Simulation summary

ordered Mg₀.₇₅Zn₀.₂₅S₀.₇₅Se₀.₂₅ (#25), -3% biaxial strain in the (001) plane by GLLB-SC (remark: doubtful) -> hole mass (harmonic mean over directions) 0.887 m_e
ordered In₀.₅Al₀.₅Sb (#160) by LDA -> bulk modulus 52 GPa
ordered In₀.₂₅Sc₀.₂₅Al₀.₅N (#156) by HSE06 -> theoretical smallest direct gap 2.717 eV
CuCd₂GaSe₄ (#8) by MACE-MPA-0 (machine-learned potential) -> bulk modulus 44 GPa
cubic PbTiO₃ (#221), started as Pm-3m by PBE -> energy relative to the P4mm structure 43.86 meV/atom
YPtAl (#189) by r2SCAN -> theoretical band gap 0.00 eV
ordered Sr₀.₅Ca₀.₅Au₂As₂ (#12) by rSCAN -> density of states within about 0.2 eV of the Fermi level 0.161 states/eV per atom
Co3RuGeSi3 (R3) by MACE-MPA-0 (machine-learned potential) -> elastic constant C44 113.4 GPa
BaZrO₃ (#140) by PBEsol -> volume 14.6 Å³ per atom; vs observed: BaZrO3 (Pm-3m): volume = 14.73 Å³/atom (diffraction)
ordered GaSb₀.₅As₀.₂₅P₀.₂₅ (#111) by LDA (remark: doubtful: it includes the strain energy of another functional's geometry) -> formation energy -0.17 eV per atom
Ni, spins ferromagnetic by r2SCAN -> magnetic moment 0.72 μB per atom; vs observed: Ni (Fm-3m): saturation moment per atom = 0.6 μB (bulk)
RuCoSi₄ (#166), at 6 GPa by r2SCAN -> volume 13.3 Å³ per atom